Calculated properties

According to HSE03, Ag2H2F5 (010) (Immm) (4.8 Å thick layer) has a density of states within about 0.2 eV of the Fermi energy of 0.435 states/eV per atom. At the HSE level, Pt2Pd3Cu (P4/mmm) shows a density of states within about 0.4 eV of the Fermi energy of 0.878 states/eV per atom. At the MS1 level, a neutral Sb-on-Ga antisite (next to 1 P and 3 Sb) in ordered Ga0.6Al0.4P0.4Sb0.6 (R3m) (30 atoms/cell) (remark: doubtful: the average over energy may be far from the value at the Fermi level itself, and can even change the other way) shows a density of states within about 0.4 eV of the Fermi energy of 0.085 states/eV per atom. According to mBEEF, a Mn-for-Fe substitution (next to 4 Co, 4 Fe and 4 Pd) in Fe5Co2Pd2Ni (P4/mmm) (with 20% manganese) has a density of states within about 0.4 eV of the Fermi energy of 0.604 states/eV per atom, an electron spin polarization in an energy window around EF of -55.42 %, a cell spin magnetic moment of 20.8 μB and a highest spin magnetic moment among all atomic sites of 3.778 μB. According to GGA-PBEsol, Au3Cu3Ga (10-10) (P63/m) (12.5 Å thick layer) has an E_vac − EF of 4.85 eV. At the HSE level, TiTaNb3C4 (Cm) shows a computed electronic band gap of 0.00 eV. According to rVV10, a sheet of InGaSe3 (Cmc21) (1-layer) has an enthalpy of formation of -0.45 eV/atom. At the r²SCAN level, a Cu-for-Pd substitution in SrPdGe3 (I4mm) (1 of 5 replaced) shows a unit-cell parameter a of 4.492 Å, a lattice constant c of 10.18 Å, an avg. dopant–NN distance (5 neighbors) of 2.473 Å and a ΔV_atom/V_atom of -0.663 %. At the r2SCAN+SOC level, TaPt2 (I4/mmm) shows an enthalpy of formation of -0.79 eV/atom. At the DFT-LDA level, FeRh2Ge (100) (I4/mmm) (7.9 Å thick layer) shows a density of states within about 0.2 eV of the Fermi energy of 1.078 states/eV per atom, an electron spin polarization in an energy window around EF of -42.94 % and a highest spin magnetic moment among all atomic sites of 3.050 μB. At the r²SCAN level, Ti4AuZn (P4/mmm) shows a density of states within about 0.2 eV of the Fermi energy of 0.619 states/eV per atom. At the HSE level, neutral O at an interstitial site in Ir4Rh5 (I4/mmm) (supercell size: 27 atoms, chemical potential limit: Rh-rich) (remark: doubtful: it includes the strain energy of another functional's geometry) shows a formation energy of 3.39 eV. At the TM level, Fe2HfSi2 (010) (Pbcm) (3.5 Å thick layer) (remark: doubtful: it includes the strain energy of another functional's geometry) shows a surface energy per unit area of 2.94 J m-2. At the HSE level, ScBiO3 (001) (P21/c) (11.3 Å thick layer) shows a computed direct gap Eg,dir of 4.209 eV. At the PET-MAD-S 1.6 (machine-learned potential) level, Pb4CdS5 (Immm) shows a bulk modulus B of 58 GPa. According to HISS, BaAgCrTe3 (001) (P21/m) (9.5 Å thick layer) has a total magnetic moment per atom of 0.50 Bohr magnetons per atom. When GaS (3-layer polytype, R-3m) is measured, the band gap is 2.55 eV (film, room-temperature photoluminescence). According to HISS, a Fe-for-Ga substitution in GaS (R-3m) (1 of 14 replaced) (remark: doubtful) has a computed max. energy gap near EF of 1.173 eV. At the GGA-PBEsol level, AlVNb2O8 (Cm) shows an average volume per atom of 12.1 Å3/atom. According to r2SCAN+D3(BJ)-ATM, an I-for-Te substitution (site 2 of 3) in HgZn5Se3Te3 (Cm) (1 of 9 replaced) (remark: doubtful) has an energy of substitution of 0.82 eV. At the HSE level, an Y-for-Hf substitution (4-fold site) in Hf6PdAs2 (P31m) (1 of 18 replaced) shows an energy of substitution of 0.50 eV. According to GGA-PBEsol, a neutral Fe-on-Pt antisite in FeCo2PtN (P4/mmm) (30 atoms/cell) has a density of states within about 0.4 eV of the Fermi energy of 0.918 states/eV per atom, an electron spin polarization in an energy window around EF of -50.53 %, a cell spin magnetic moment of 37.62 μB and a highest spin magnetic moment among all atomic sites of 2.992 μB. According to PET-MAD-S 1.6 (machine-learned potential), CuBiSF2 (Cmcm) has an average volume per atom of 17.5 Å3/atom. According to r2SCAN+D3(BJ), W3Se5S (Cm) has a computed electronic band gap of 1.09 eV. According to r2SCAN+SOC, Ag3Al5 (010) (Cm) (7.3 Å thick layer) has a density of states within about 0.2 eV of the Fermi energy of 0.375 states/eV per atom. According to rigid-ion Morse (force field), Sr2Zn3O5 (Immm) has an average volume per atom of 12.8 Å3/atom. According to r2SCAN+rVV10, an In-for-Ag substitution in LaPt4Ag (F-43m) (1 of 8 replaced) has a density of states within about 0.4 eV of the Fermi energy of 0.516 states/eV per atom. At the r2SCAN+rVV10 level, Hf2Pd3In (10-10) (P-3m1) (12.0 Å thick layer) shows a surface energy per unit area of 1.89 J m-2. According to r²SCAN, Al3AsSb2 (I-4m2) has a computed direct gap Eg,dir of 1.332 eV. At the GGA-PBEsol level, BaCoGa6 (P4/mmm) shows an enthalpy of formation of -0.35 eV/atom. According to HSE, the (0001) surface of CaAu3Zn3 (P63/m) (4.2 Å film) has an E_vac − E_VBM of 3.75 eV. According to HSE, CaPt6B2 (10-11) (P6/mmm) (7.2 Å thick layer) has a computed electronic band gap of 0.00 eV. According to HISS, Zr4InC2S (11-20) (P-6m2) (8.4 Å thick layer) (remark: doubtful: it includes the strain energy of another functional's geometry) has a surface energy per unit area of 2.36 J m-2.